1. GaAlNP [P3m1], (11-20) surface, 3.5 Å film: PET-MAD-S 1.6 (machine-learned potential) surface energy per unit area 0.4 J m-2
2. SnRbCsCl6 [F-43m, no. 216]: r²SCAN low-frequency dielectric constant 6
3. B-Ta2O5 [C2/c], (001) surface, 5.4 Å film: LDA calculated lowest direct bandgap 2.674 eV; vs experiment: bulk Ta2O5 (Amm2): band gap = 4.0 eV (powder, diffuse reflectance)
4. Ga2InP3(11-20) surface [P3m1, no. 156], film thickness 3.9 Å: GGA-PBEsol ionisation energy 5.5 eV
5. ordered MoS1.5Te0.5 [P3m1, no. 156], neutral vacancy on the molybdenum sublattice (V_Mo) (next to 3 S and 3 Te), 24-atom supercell: r²SCAN+D3(BJ) (remark: doubtful: the moment doesn't fit the electron count, so bands are partly filled on this k-mesh) total spin magnetic moment of the cell 0.751 Bohr magnetons, maximum local spin moment 0.140 Bohr magnetons
6. ordered Sn0.5Ge0.5F2 [C2221, no. 20]: r²SCAN+rVV10 calculated band gap Eg 4.0 eV
7. rutile germanium oxide(001) surface [P42/mnm, no. 136], film thickness 4.3 Å: GGA-PBEsol CBM depth below vacuum 6.2 eV
8. ordered GaSe0.25S0.75 [P3m1, no. 156], neutral selenium antisite on the sulfur site (Se_S) (site 1 of 3), relative to the pure elements, supercell of 32 atoms: PBE+D3(BJ) formation energy E_f 0.3 eV
9. SnO2 (tin(IV) oxide) [P3121, no. 152], (0001) face, film thickness 6.3 Å: HSE06+D3(BJ) calculated lowest direct bandgap 3.002 eV; vs experiment: bulk SnO2 (P42/mnm): band gap = 3.6 eV (bulk)
10. rutile iridium(IV) oxide(100) surface, film thickness 6.8 Å: GGA-PBEsol work function 6.3 eV
11. MnP (manganese monophosphide) [Pnma, no. 62], (100) face, film thickness 10.3 Å: r²SCAN calculated band gap Eg 0.0 eV; vs experiment: bulk MnP (Pnma): band gap = 0 eV (a metal, no gap)
12. Pd (palladium) [Fm-3m, no. 225], (111) face, film thickness 17.9 Å: GGA-PBE work function 5.2 eV; vs experiment: work function = 5.55 eV ((111) face)